KMo$_{2}$S$_{4}$ (P2, monoclinic); r2SCAN; volume per atom: 21.7 Å³/atom
GeLa$_{2}$Se (Pmmn, orthorhombic); r2SCAN+rVV10; volume per atom: 29.6 Å³/atom
AgMn$_{4}$O$_{8}$ (I4/m, tetragonal); r2SCAN+U; volume per atom: 10.6 Å³/atom
NbTa$_{2}$Ti$_{8}$ (C2/m, monoclinic); r2SCAN; volume per atom: 17.6 Å³/atom
AuCoTa (I4mm, tetragonal); r2SCAN; volume per atom: 15.2 Å³/atom
CdNiO$_{6}$Te$_{2}$ (P1, triclinic); r2SCAN+U; volume per atom: 13.8 Å³/atom
AgCr$_{2}$O$_{8}$Y (I$\bar{4}$m2, tetragonal); r2SCAN; volume per atom: 13.3 Å³/atom
Ga$_{2}$MgY$_{2}$ (P4/mbm, tetragonal); r2SCAN; volume per atom: 23.3 Å³/atom
Ac2GeTe (R-3m); r2SCAN+rVV10; volume per atom: 36.5 Å³/atom
Sc4Sb3P (Cmmm); r2SCAN; volume per atom: 23.7 Å³/atom
Li4LaCu3F12 (Im-3); r2SCAN+U; volume per atom: 10.2 Å³/atom
Sc5Ga2Sn2 (Cmce); r2SCAN; volume per atom: 22.2 Å³/atom
ordered Sr$_{0.5}$Ca$_{0.5}$YTe$_{2}$ (P2/m, monoclinic); r2SCAN+rVV10; volume per atom: 31.2 Å³/atom
PdPtSn$_{2}$Zn$_{3}$ (P6$_{3}$/mmc, hexagonal); r2SCAN; volume per atom: 18.1 Å³/atom
C$_{3}$RuSc$_{3}$ (Cmcm, orthorhombic); r2SCAN; volume per atom: 13.6 Å³/atom
C$_{5}$H$_{6}$OS (P2$_{1}$/c, monoclinic); r2SCAN+rVV10; volume per atom: 10.1 Å³/atom
Pd$_{2}$Ti$_{3}$ (P4/mmm, tetragonal); r2SCAN; volume per atom: 15.8 Å³/atom
Mg4Ir2SnGe (P-6m2); r2SCAN; volume per atom: 18.3 Å³/atom
Lu$_{2}$PoS$_{2}$ (Immm, orthorhombic); r2SCAN+rVV10; volume per atom: 28.6 Å³/atom
Mg4CuZn (I422); r2SCAN; volume per atom: 18.5 Å³/atom
As$_{2}$Ni$_{7}$Sn (I4/mmm, tetragonal); r2SCAN; volume per atom: 12.9 Å³/atom
LaS$_{4}$Sr$_{2}$Tl (P2/m, monoclinic); r2SCAN+rVV10; volume per atom: 27.7 Å³/atom
Ti2Co7 (Fmmm); r2SCAN; volume per atom: 12.0 Å³/atom
C$_{3}$Cr$_{4}$Ga$_{3}$Sc$_{2}$ (C2/c, monoclinic); r2SCAN; volume per atom: 12.6 Å³/atom
EuRhSiN (P4/nmm); r2SCAN; volume per atom: 16.0 Å³/atom
La$_{2}$PPd$_{2}$Sn (P$\bar{6}$m2, hexagonal); r2SCAN; volume per atom: 23.8 Å³/atom
Na3Pm2HoSe6 (sodium promethium holmium selenide) (C2/m); r2SCAN+rVV10; volume per atom: 25.9 Å³/atom
MgPd5Cu2 (I4/mmm); r2SCAN; volume per atom: 14.2 Å³/atom
RhV$_{3}$ (Immm, orthorhombic); r2SCAN; volume per atom: 13.2 Å³/atom; vs experimental value: RhV3 (Pm-3n): volume 13.54 Å³/atom (diffraction)
CuO$_{5}$S$_{2}$ (C2/c, monoclinic); r2SCAN+rVV10; volume per atom: 13.4 Å³/atom
BBr$_{5}$Sc$_{4}$ (C2/m, monoclinic); r2SCAN; volume per atom: 23.6 Å³/atom
BiO$_{6}$TiU (P$\bar{3}$1c, trigonal); r2SCAN+U; volume per atom: 14.0 Å³/atom